First-principles data

At the DFT-PBEsol level, a (1 1 0)-oriented surface of SrYAgSSe2 (Cmcm, no. 63) (slab thickness = 3.9 Å) shows a surface formation energy of 0.76 J/m^2.

According to MVS, a neutral missing Ru atom in CaRuB (P4/nmm, no. 129) (simulation box of 24 atoms) has a DOS within ~0.4 eV of EF of 0.500 states/eV per atom.

According to DFT-r2SCAN, a neutral missing Y atom in Y3PdIn5 (P31m, no. 157) (simulation box of 27 atoms) has a DOS within ~0.4 eV of EF of 0.384 states/eV per atom.

At the PET-OMat-S (machine-learned potential) level, a neutral missing Al atom (next to 6 Al and 6 Ga) in Ga5Al7 (C2/m, no. 12) (Al-rich case, periodic cell with 36 atoms) shows an energy of formation of 0.30 eV.

At the PET-OMat-S (machine-learned potential) level, KMgCuSe2 (P2/c) shows an atomic volume of 27.1 A^3/atom.

According to SOGGA, a (1 1 1)-oriented surface of WIr3 (Pm-3m, no. 221) (slab thickness = 8.9 Å) has an electron work function of 5.39 eV.

At the HSE06+D3 level, BaAgAuF12 (Pmm2, no. 25) shows a mass density of 4.265 g/cc, an average nearest-neighbor distance ⟨dNN⟩ of 1.949 angstrom, a lattice parameter a of 5.869 angstrom, a lattice parameter b of 6.779 angstrom, a unit-cell parameter c of 6.557 angstrom and an average distance from Au to its 6 nearest neighbors of 1.904 angstrom.

In the lab, undoped SrSnO3 (orthorhombic perovskite, Pnma) shows a band gap of 4.27 eV (indirect). At the DFT-HSE06 level, Rh on the Sn site in SrSnO3 (Imma, no. 74) (25% Rh-doped) (remark: doubtful) shows a calculated largest eigenvalue gap in the neighborhood of the Fermi level of 1.387 eV.

According to DFT-HSE06, Au on the Cu site in AgCuF6 (R-3, no. 148) (site fraction 1/4) has a calculated largest eigenvalue gap in the neighborhood of the Fermi level of 0.934 eV, a calculated electronic gap between occupied and empty levels of 0.000 eV, a total magnetic moment per cell of 2 μ_B and a largest local spin magnetic moment μ_spin of 1.128 μ_B.

At the DFT-PBEsol level, ScPtSn (P63mc, no. 186) shows a frequency of the lowest Γ-point optical mode (negative values denote imaginary frequencies) of 66.66 cm-1.

At the DFT-HSE06 level, the (10-10) surface of ScNi3Ga2 (P63/mmc) (7.0 Å film) shows an electron work function of 4.48 eV.

According to DFT-HSE06, CuCoS2 (R-3m) (remark: doubtful: it includes the strain energy of another functional's geometry) has a ΔEf of -0.48 eV per atom.

According to DFT-r2SCAN, ordered Sn0.0625Si0.4375Ge0.5 (P-4m2, no. 115) has a calculated largest eigenvalue gap in the neighborhood of the Fermi level of 0.498 eV and a calculated electronic gap between occupied and empty levels of 0.498 eV.

According to HSEsol, La4Bi2AsTe (P2/m) has a DOS within ~0.4 eV of EF of 0.283 states/eV per atom.

According to SCAN, LaRhSi3 (I4mm) has a DOS within ~0.4 eV of EF of 0.312 states/eV per atom.

At the DFT-PBEsol level, a neutral missing Ni atom (site 3 of 5) in IrNi5 (Amm2, no. 38) (simulation box of 36 atoms) shows a DOS within ~0.4 eV of EF of 1.603 states/eV per atom, a spin polarisation of the electronic states near the Fermi level of -43.76 %, a total magnetic moment per cell of 20.59 μ_B and a largest local spin magnetic moment μ_spin of 0.816 μ_B.

According to BLYP+SOC, a (0 0 1)-oriented surface of MnSi2 (I4/mmm, no. 139) (slab thickness = 3.7 Å) has an electron work function of 4.42 eV.

At the DFT-PBEsol level, Zr on the Pt site in Pt2B (P63/mmc, no. 194) (site fraction 1/16) shows a substitution energy of -1.66 eV.

At the PET-OMat-S (machine-learned potential) level, Ti3Cu2Pb3 (P-62m, no. 189) shows an atomic volume of 19.2 A^3/atom.

At the SOGGA level, CsRbMn2Br6 (P-6m2, no. 187) (remark: not the ground state) shows a bulk modulus B0 of 15 GPa.

Measurements on bulk La2Ni2In (P4/mbm) find a band gap of 0 eV (a metal, no gap). According to DFT-r2SCAN, a (1 0 0)-oriented surface of La2Ni2In (P4/mbm, no. 127) (slab thickness = 7.5 Å) has a calculated energy gap of 0.00 eV.

According to DFT-r2SCAN, Ge on the Al site (3-fold site) in YAl3C3 (P63/mmc, no. 194) (site fraction 1/24) has a lattice parameter a of 3.416 angstrom, a unit-cell parameter c of 17.27 angstrom, a mean dopant-site bond length (CN = 3) of 1.960 angstrom and a ΔV/V (per-atom volumes) of -0.126 %.

According to DFT-r2SCAN, Ta substituting for Nb (site 3 of 3) in Nb3Si5C8 (P3m1) (8.33% Ta) has a DOS within ~0.4 eV of EF of 0.322 states/eV per atom.

At the MACE-MPA-0 (machine-learned potential) level, Ag4In4Se5S3 (P1) shows a bulk modulus B0 of 43 GPa.